Simulation summary

According to MACE-MPA-0 (machine-learned potential), cubic CuGeAs (F-43m) (remark: without LO-TO splitting) has a highest Γ-point phonon frequency of 124 cm^-1. According to GGA-PBEsol, ZrHfO4 (P21/c) (-0.75% uniaxial strain along [001]) (remark: without LO-TO splitting) has a highest Γ-point phonon frequency of 780 cm^-1. According to GGA-PBEsol, tetragonal LaOCl (P4/nmm) (remark: without LO-TO splitting) has a highest Γ-point phonon frequency of 461 cm^-1. According to Buckingham (force field), TiO2(B) (C2/m) (at 4 GPa) (remark: without LO-TO splitting) has a highest Γ-point phonon frequency of 955 cm^-1. Experimentally, TiO2 (C2/m) has a highest zone-centre phonon of 857 cm⁻¹ (nanostructure, Raman spectroscopy).